DFT results

With PET-OMat-S (machine-learned potential), we obtain for Ru4GeSi3 (space group R3, rhombohedral) (-2.4% uniaxial strain along [0001]) an atomic volume of 13 Å^3/atom.
With GFN1-xTB (tight binding), we obtain for Sn3Ge8Si3 (space group Cm, monoclinic) an atomic volume of 25 Å^3/atom.
Calculations on hexagonal Ta5Si3 (space group P63/mcm) with PBE yield an atomic volume of 16 Å^3/atom. Measurements on Ta5Si3 (I4/mcm) find a volume of 15.76 Å³/atom (diffraction).
With MACE-MPA-0 (machine-learned potential), we obtain for GaAlPSb (space group Pm, monoclinic) an atomic volume of 25 Å^3/atom.